DFT results

Na4B5C5 (#12) was studied in r2SCAN, where its bulk modulus B equals 130 GPa. BaS8 (#15) was studied in r2SCAN, harmonic, where its highest Γ-point phonon frequency without LO-TO splitting (r2SCAN) equals 491 cm-1, its phonon ω_min (r2SCAN, negative if imaginary, else 0) equals -16 cm-1, its r2SCAN wavenumber of the lowest Γ-point optical phonon (negative when imaginary) equals 15 cm-1, its highest phonon frequency calculated with r2SCAN equals 494 cm-1 and its r2SCAN minimum phonon frequency ω_min over cell-doubling modes (< 0 if imaginary) equals -16 cm-1. Within r2SCAN, a (111)-oriented HfZrCu surface (#12) is found to have a γ_surf of 2.09 J/m^2. As4S3 (#160) (temperature: 600, bands: hse06, carriers: holes, doping: 21) was studied in r2SCAN's bands fitted to HSE06's (with spin-orbit coupling), where its E_CBM − E_VBM of the bands used (HSE06+SOC) equals 2.61 eV. Pd2TiO6 (#12) was studied in HSE06, where its theoretical E_g^dir equals 2.08 eV. AuAlTe2 (#122) (temperature: 300) was studied in PBEsol, where its lattice thermal conductivity κ_l parallel to c at room temperature from Boltzmann transport calculations with the PBEsol functional equals 0.55 W m-1 K-1. Within HSE06, Sr2PrY2As4Br (#194) (remark: 4f levels left out) is found to have a theoretical band gap of 0.29 eV. Within r2SCAN, MnFeNi6 (#123) is found to have a density ρ of 8.74 g/cm^3, an energy relative to competing phases of -2 meV atom⁻¹, an atomization energy per atom of 4.64 eV per atom and a density of states at the Fermi energy of 0.42 per eV per atom. NiGeO3 (#148) (temperature: 300) was studied in Boltzmann equation in r2SCAN+U+rVV10 (remark: without scattering by spins), where its average lattice thermal conductivity at room temperature (dispersion-corrected r2SCAN+U) equals 19.8 W m-1 K-1, its κ_lat along the lowest-conductivity axis (T = 300 K, BTE, r²SCAN+U) equals 18.16 W m-1 K-1 and its ratio of κ_ph along the most conductive direction to that along the least conductive (300 K, Boltzmann equation, r²SCAN+U) equals 1.14. When PtI2 (phase not stated) is measured, the formation enthalpy is -17.15 kJ/mol, or -0.05926 eV/atom (298 K). PtI2 (#58) was studied in r2SCAN, where its formation energy equals -0.18 eV per atom. In experiments on Be2SiO4 (R-3), the band gap is 8.5 eV (single crystal, 300 K, estimate from VUV reflection and luminescence excitation spectra). Be2SiO4 (Pc) was studied in HSE06, where its theoretical band gap equals 7.98 eV. Within r2SCAN, the (001) surface of V2SiO5 (P-1) is found to have an ionization potential (IP) of 4.84 eV. Within r2SCAN+rVV10, a (0001)-oriented Ca3GeSe4 surface (#166) (remark: may be polar) is found to have a γ_surf of 1.76 J/m^2. Sc4CON2 (#166) was studied in r2SCAN, where its formation energy equals -2.10 eV per atom. When VO (Fm-3m) is measured, the volume is 8.74 Å³/atom (diffraction). Within r2SCAN, VO (#57) is found to have a cell volume per atom of 9.7 Å^3/atom. CuCdO2 (P4/mmm) (carriers: holes) was studied in HSE06 (remark: or more, without spin-orbit coupling), where its largest principal hole effective mass (HSE06) equals 50 mₑ. BaCo2(AsO4)2 (#148) was studied in r2SCAN+U, where its density ρ equals 5.19 g/cm^3 and its energy relative to competing phases equals -28 meV atom⁻¹. When K2AgVSe4 (Fddd) is measured, the volume is 28.67 Å³/atom (diffraction). K2AgVSe4 (#70) was studied in r2SCAN+rVV10, where its cell volume per atom equals 28.6 Å^3/atom. In the lab, InTe (Fm-3m) shows a bulk modulus of 69.7 GPa (6-coordinate). InTe (#225) was studied in r2SCAN, where its bulk modulus B equals 46 GPa. Within HSE06, Al3SiCN3 (#31) (temperature: 300) is found to have a κ_L,c (300 K, BTE, HSE06) of 182.99 W m-1 K-1. Zr2O3 (#137) was studied in r2SCAN, where its Allen-Dynes logarithmic average frequency ω_ln calculated with the r2SCAN functional equals 29.9 meV, its London magnetic penetration depth of the defect-free crystal from r2SCAN equals 118 nm, its ξ_clean (r²SCAN) equals 179 nm, its Fermi-surface variation of the superconducting energy gap Δ calculated with r2SCAN equals 15 % and its λ⟨ω²⟩ (r2SCAN) equals 659 meV². In the lab, HfO2 (P21/c) shows a shear modulus of 109.2 GPa (powder, sonic resonance at room temperature). In the lab, HfO2 (monoclinic, P21/c) shows a Young's modulus of 240 GPa (298 K). Within r2SCAN, HfO2 (#29) is found to have a modulus of rigidity of 119 GPa and an elastic modulus of 302 GPa. Within AMSET without the carriers' screening of phonons (r2SCAN's bands fitted to HSE06's, with spin-orbit coupling), CuTeCl5 (#5) (temperature: 300, bands: hse06, carriers: electrons, doping: 19) is found to have an AMSET-calculated electron mobility μ_e at room temperature of 14 cm²/(V s), an AMSET-calculated n-type mobility at room temperature along the axis with the second-highest mobility of 2 cm²/(V s), a relative contribution of polar optical phonons to electron scattering in the pure crystal at room temperature of 87 %, a polar optical phonon scattering rate of electrons in the pure crystal at room temperature of 198.3 per ps, an electron drift mobility μ computed using AMSET at a carrier density of 10¹⁹ cm⁻³ and 300 K of 11 cm²/(V s) and an AMSET n-type conductivity at room temperature for n = 10¹⁹ cm⁻³ of 17 S/cm. Within optB86b-vdW, an upper bound, Cu2In2SnS5 (P1) is found to have a ferroelectric double-well depth of 12.4 meV atom⁻¹ and a ferroelectric switching barrier of 78.9 meV atom⁻¹.